GeH$_{2}$Mg$_{2}$O$_{5}$ (space group Imm2, orthorhombic) by TPSS → calculated E$_{g}$^dir 4.220 eV
Be$_{2}$MgN$_{2}$ (space group P$\bar{3}$m1, trigonal) by GW (G0W0@PBE) → calculated E$_{g}$^dir 6.712 eV
CdMgS$_{2}$ (space group I$\bar{4}$2d, tetragonal) by LDA → calculated E$_{g}$^dir 2.083 eV
HfZrS2Se2, sheet, -2% biaxial strain in its plane by HSE03 → calculated E$_{g}$^dir 0.971 eV
cubic pyrochlore Ge$_{2}$O$_{7}$Sc$_{2}$, (111)-plane biaxial strain: +0.8% by PBEsol → calculated E$_{g}$^dir 3.798 eV
W2Mo2SSe7 (space group P3m1) by r²SCAN → calculated E$_{g}$^dir 0.905 eV
AlGa$_{5}$N$_{6}$ (space group Cm, monoclinic), (001)-plane biaxial strain: -1.5% by PBE → calculated E$_{g}$^dir 2.130 eV
Pb4S3Se, sheet by rev-vdW-DF2 → calculated E$_{g}$^dir 0.954 eV
In$_{2}$Se$_{4}$Zn (space group I$\bar{4}$, tetragonal) by HSE06 → calculated E$_{g}$^dir 1.948 eV [expt.: smallest direct gap 1.82 eV (thiogallate, 300 K, optical)]
GeHfN$_{4}$O$_{2}$Si$_{2}$ (space group P1, triclinic) by LDA+U → calculated E$_{g}$^dir 3.681 eV
BaCa$_{2}$O$_{9}$Ti$_{3}$ (space group Cmmm, orthorhombic), same cell size and shape as BaSr$_{2}$Ti$_{3}$O$_{9}$ by PBE → calculated E$_{g}$^dir 2.015 eV
CdTe$_{2}$Zn (space group R3m, rhombohedral), (0001)-plane biaxial strain: +2% by HSE06@PBE → calculated E$_{g}$^dir 1.240 eV
I$_{3}$NaPb (space group Pm$\bar{3}$m, cubic) by GW (G0W0@PBE) → calculated E$_{g}$^dir 2.087 eV
InN$_{4}$ScY$_{2}$ (space group P2/m, monoclinic), (010) in-plane biaxial strain of -1.5%, no out-of-plane cell relaxation by PBEsol → calculated E$_{g}$^dir 0.643 eV
HfS$_{4}$Sn (space group P3m1, trigonal), (0001) in-plane biaxial strain of +2%, no out-of-plane cell relaxation by PBE0 → calculated E$_{g}$^dir 3.302 eV
wurtzite SiGe (space group P63mc) by HSEsol → calculated E$_{g}$^dir 1.068 eV
In2AlPAs2 (space group Imm2), +1.5% shear strain between [010] and [001] by HSE06@PBE → calculated E$_{g}$^dir 1.251 eV
F$_{2}$I$_{2}$NaY (space group R3m, rhombohedral) by PBE+D3(BJ) → calculated E$_{g}$^dir 0.777 eV
S$_{3}$SeZn$_{4}$ (space group P3m1, trigonal) by HSE06@PBE → calculated E$_{g}$^dir 2.733 eV
C$_{8}$GeSi$_{7}$ (space group P3m1, trigonal) by PBE → calculated E$_{g}$^dir 3.234 eV
B1 MgO by PBE0 → calculated E$_{g}$^dir 6.938 eV [expt.: band gap 7.8 eV (rock-salt, approximate)]
W3MoTe8 (space group P-6m2), +2.4% uniaxial strain along [11-20], other dimensions held by HSE06@PBE → calculated E$_{g}$^dir 1.333 eV
vaterite CCaO$_{3}$ (Ama2 model) by SCAN → calculated E$_{g}$^dir 5.584 eV
WMoS2Se2 (space group P3m1), +3% biaxial strain in the (0001) plane by LDA → calculated E$_{g}$^dir 1.167 eV [expt.: WMoS2Se2 (alloy, P63/mmc): optical gap 1.74 eV (nanostructure, UV-Vis absorbance)]